Simulation summary

Task: estimate the r2SCAN result for MoB in I41/amd (-4.5% uniaxial strain along [001]).
Answer: cell volume per atom 10.1 Å³/atom
In experiments on unstrained MoB (I41/amd), the volume is 10.23 Å³/atom (diffraction).

Task: estimate the r2SCAN result for HfZr2CrC4 in C2/m.
Answer: DOS within ~0.2 eV of EF 0.259 states/eV per atom, near-EF spin polarization 53.42 % and highest spin moment of any atom 2.163 μ_B

Task: estimate the r2SCAN result for Ir7Al3 in C2/m (-1% biaxial strain in the (010) plane).
Answer: cell length a 13.30 Å, b 4.133 Å, c-axis length 5.209 Å, mass per unit volume 17.14 g/cc, mean nearest-neighbour (NN) spacing 2.516 Å and shortest Ir nearest-neighbour distance 2.492 Å

Q: What does PBEsol give for Nb₁₁Ru in Immm, #71 (+3% strain applied along the [010] axis)?
A: The DOS within ~0.4 eV of EF is 1.100 states/eV per atom, the E_strain is 9.621 meV per atom and the uniaxial stress σ (positive in tension) is 6.280 GPa.

Task: estimate the r2SCAN result for Ir₂AgRh₃Ni₂Al₈ in Amm2, #38.
Answer: cell volume per atom 13.3 Å³/atom

Task: estimate the HSE06 result for HfTi4N5 in I4/mmm (+2.25% uniaxial strain along [110]).
Answer: theoretical VBM–CBM gap 0.00 eV

Task: estimate the r²SCAN+D3(BJ) result for MoP₂ in Cmc2₁, #36 (+1.5% strain along [100], no Poisson relaxation).
Answer: DOS within ~0.2 eV of EF 0.166 states/eV per atom, E_strain 3.346 meV per atom and uniaxial stress σ (positive in tension) 4.792 GPa

Task: estimate the WC result for CoNi₅Si₆ in Pmm2, #25.
Answer: formation energy per atom -0.54 eV per atom

Q: What does r2SCAN give for HfV2N in Cmmm (on the lattice of HfTi2N)?
A: The mean nearest-neighbour (NN) spacing is 2.123 Å and the mean bond length between the V site and its 2 nearest neighbours is 2.066 Å.

Task: estimate the PBEsol result for Be₃Hg₃SeTe₅ in P3m1, #156 (+1% strain applied along the [0001] axis).
Answer: cell volume per atom 27.2 Å³/atom

Q: What does HSE06 give for ordered In₀.₅Al₀.₅P₀.₅Sb₀.₅ in Pmmm, #47 (remark: doubtful)?
A: The Fermi velocity averaged over the Fermi surface is 10.84 10⁵ m/s.

Q: What does r²SCAN+SOC give for ordered LaPd₂Ga₀.₅Al₁.₅ in P-4m2, #115?
A: The DOS within ~0.2 eV of EF is 0.633 states/eV per atom.

Task: estimate the vdW-DF-cx result for BaSrRhH5 in Imm2 (-2.4% uniaxial strain along [100]).
Answer: cell volume per atom 14.4 Å³/atom

Task: estimate the PBEsol result for ZrSc₃N₄ in Pm-3m, #221.
Answer: formation energy per atom -2.11 eV per atom

Task: estimate the PBEsol+D3(BJ) result for ordered Ba₀.₅Sr₀.₅O₂ in C2/m, #12 (under 16 GPa pressure).
Answer: cell volume per atom 12.9 Å³/atom

Task: estimate the LDA result for Nb3Si2 in P4/mbm (at 5 GPa) (remark: doubtful: the average over energy may be far from the value at the Fermi level itself, and can even change the other way).
Answer: DOS within ~0.2 eV of EF 0.694 states/eV per atom

Q: What does r2SCAN give for ordered Sc₄Pt₂CuZn₀.₅Cd₀.₅ in P2/m, #10 (biaxially strained by -0.8% in the (001) plane)?
A: The cell volume per atom is 17.8 Å³/atom.

Q: What does TPSS give for ScCo₃B₂ in P6/mmm, #191?
A: The DOS within ~0.2 eV of EF is 0.514 states/eV per atom.

Q: What does HSE06@PBE give for a 2D sheet of ordered Sb₂S₀.₅Se₀.₅Te₂ (uniaxial Δa/a0 = -1%, with a the shortest lattice vector) (remark: doubtful)?
A: The ionization potential (IP) is 5.06 eV.

Q: What does PBEsol+SOC give for Fe2Pt5Zn in I4/mmm (spins alternating (100) planes) (remark: doubtful: it includes the strain energy of another functional's geometry)?
A: The ΔE relative to the FM-initialized calculation is 83.84 meV per Fe atom.

Q: What does PET-MAD-S 1.6 (machine-learned potential) give for PdSiSe in Pca2₁, #29?
A: The B0 is 110 GPa.

Task: estimate the HSE06 result for K₂PdSe₂ in Cmc2₁, #36.
Answer: theoretical Eg^dir 2.415 eV

Task: estimate the optB88-vdW result for SrAg₂Si₂ in I4/mmm, #139 (biaxially strained by +2% in the (001) plane).
Answer: cell volume per atom 21.2 Å³/atom
Experimentally, unstrained SrAg2Si2 (I4/mmm) has a volume of 20.11 Å³/atom (diffraction).

Task: estimate the rVV10 result for GeS₂ in P4₂/nmc, #137.
Answer: cell volume per atom 22.7 Å³/atom
Experiment gives GeS2 (I-42d) a volume of 22.88 Å³/atom (diffraction).